According to B3LYP, orthorhombic VMgLiO4 in Cmcm has a theoretical bandgap energy of 5.42 eV. Measurements on VMgLiO4 (Cmcm) find a band gap of 3.43 eV (powder, UV-Vis diffuse reflectance).

At the DD-r2SCANH level, orthorhombic ZnHoCsTe3 in Cmcm (on the r2SCAN+rVV10 structure) (remark: 4f levels left out) shows a theoretical bandgap energy of 2.53 eV. As measured, it has a band gap of 2.12 eV (approximate value).

According to AM05, triclinic MnCu6La4S10 in P-1 has a theoretical bandgap energy of 0.84 eV.

At the DD-r2SCANH with spin-orbit coupling level, orthorhombic ThBa3Se7 in Imm2 (on the r2SCAN+rVV10 structure) shows a theoretical bandgap energy of 2.09 eV.

At the HSE06 level, rock salt BaS in Fm-3m shows a theoretical bandgap energy of 3.12 eV. In the lab, it shows a band gap of 3.8 eV (rock salt, indirect).

At the revTPSS level, tetragonal Cu3Ba2O4Cl2 in I4/mmm shows a theoretical bandgap energy of 0.00 eV.

At the HSE06 level, orthorhombic ZnCs2Ge3Se8 in P212121 shows a theoretical bandgap energy of 2.47 eV. Experiment gives it a band gap of 2.31 eV (orthorhombic).

At the HSE06, changed by as much as spin-orbit coupling changes the semilocal one level, alpha-CsCl in Pm-3m (on the r2SCAN+rVV10 structure) shows a theoretical bandgap energy of 6.59 eV. Experiment gives it a band gap of 8.3 eV.